First-principles data

MACE-MPA-0 (machine-learned potential) predicts that rhombohedral NbTaGe2 in R-3m, #166 has an energy of formation of -0.02 eV per atom.
LDA gives BAl5N6 in P3m1 (remark: doubtful: it includes the strain energy of another functional's geometry) an energy of formation of -1.51 eV per atom.
As measured, GaSb (F-43m) has a formation enthalpy of -41.9 kJ/mol. r2SCAN gives tetragonal GaSb in P4/mmm, #123 (remark: doubtful: it includes the strain energy of another functional's geometry) an energy of formation of 0.28 eV per atom.
PBEsol gives InGa2B2P5 in I-4m2 an energy of formation of -0.11 eV per atom.